DFT results

InTe (P-6m2) by PBE0@PBE => computed minimum direct energy gap 1.349 eV; vs measured: InTe (I4/mcm): band gap = 0.22 eV (polycrystal, optical absorption)
MgIn₂Se₄ (magnesium indium selenide) (I4̄2d, tetragonal) by PBE+D2 => computed minimum direct energy gap 1.083 eV
ordered LaCl₁.₅I₁.₅ (Amm2, orthorhombic), +1.5% [100] uniaxial strain by optB88-vdW => computed minimum direct energy gap 1.956 eV
Sc₂S₃ (scandium(III) sulfide) (C2/m, monoclinic), +1% [010] uniaxial strain by PBE0 => computed minimum direct energy gap 3.250 eV; vs measured: unstrained Sc2S3 (Fddd): band gap = 2.8 eV
PbSc2Te4 (R-3m) by LDA (VWN) => computed minimum direct energy gap 0.940 eV
Al₃AsSb₂ (I4̄m2, tetragonal) by DFT-r2SCAN => computed minimum direct energy gap 1.305 eV
ordered Cd₀.₅Zn₀.₅O (P3m1, trigonal) by DFT-HSE06 => computed minimum direct energy gap 1.453 eV
ordered CdSe₀.₅Te₀.₅ (P3m1, trigonal), (0001) biaxial strain, ε = +3% by DFT-HSE06 => computed minimum direct energy gap 0.882 eV
ordered AlSe₀.₅S₀.₅, 2D sheet by RPBE => computed minimum direct energy gap 2.165 eV
Sn₂GeS₆, 2D sheet, using the Sn₂GeSe₆ cell parameters by DFT-HSE06 => computed minimum direct energy gap 2.261 eV
WSTe (R3m, rhombohedral), pressure: 1 GPa by vdW-DF-cx => computed minimum direct energy gap 1.448 eV
GeZnO2 (Cmmm) by HSE06@PBE => computed minimum direct energy gap 1.815 eV